HSE06@PBE gives Na2PtC2 in P-3m1 a computed Eg^dir of 1.080 eV. PBEsol predicts that ordered GaAs0.75Sb0.25 in Pmm2, #25 has a unit-cell parameter a of 4.083 Å, a b-axis length of 8.175 Å, a length of lattice vector c of 5.770 Å, a density of 5.392 g cm⁻³ and an average nearest-neighbour interatomic distance of 2.475 Å. revTPSS gives Rb3NbO8 in I-42m (remark: doubtful) a hole effective mass mh* harmonically averaged over directions of 4.545 m_0. MACE-MPA-0+D3(BJ) (machine-learned potential) predicts that BaPbTi2O6 in P4/mmm, #123 ((110) biaxial strain, ε = -1%) has a cell volume per atom of 12.4 Å³ per atom. PBEsol predicts that VSiCSn in Pmm2, #25 (remark: not the ground state; doubtful) has a cell volume per atom of 15.7 Å³ per atom. MACE-MPA-0 (machine-learned potential) predicts that SrBaOsO4 in I4mm, #107 has a lowest zone-centre optic mode frequency (negative when imaginary) of 92.51 1/cm. PBEsol predicts that CoAgCu2 in R-3m, #166 has a total magnetic moment per atom of 0.39 μ_B/atom. RPBE+D3 predicts that zinc-blende gallium phosphide has a cell volume per atom of 21.1 Å³ per atom. Experimentally, it has a volume of 20.24 Å³/atom (diffraction). r2SCAN+rVV10 predicts that ordered In0.5Ga0.5As in Cm, #8 (Cm-type order, 39% pairs of dissimilar atoms) (remark: doubtful: it includes the strain energy of another functional's geometry) has a relative energy taking the Cm atomic ordering with 56% unlike-species pairs as zero of 4.181 meV atom⁻¹. PET-OMat-S+D3(BJ) (machine-learned potential) predicts that Sr2NbInO6 in Fm-3m, #225 (at p = 1.5 GPa) has a cell volume per atom of 13.8 Å³ per atom. In the lab, Sr2NbInO6 (P21/c) at ambient pressure shows a volume of 13.35 Å³/atom (diffraction). PET-MAD-S 1.6 (machine-learned potential) gives TlGaAlP3 in Imm2, #44 (remark: without LO-TO splitting) a highest Γ-point phonon frequency of 424 1/cm. PBE gives a freestanding sheet of Sn2PtS4Se2 (biaxially strained in plane by -1.6%) (remark: without LO-TO splitting) a highest Γ-point phonon frequency of 322 1/cm.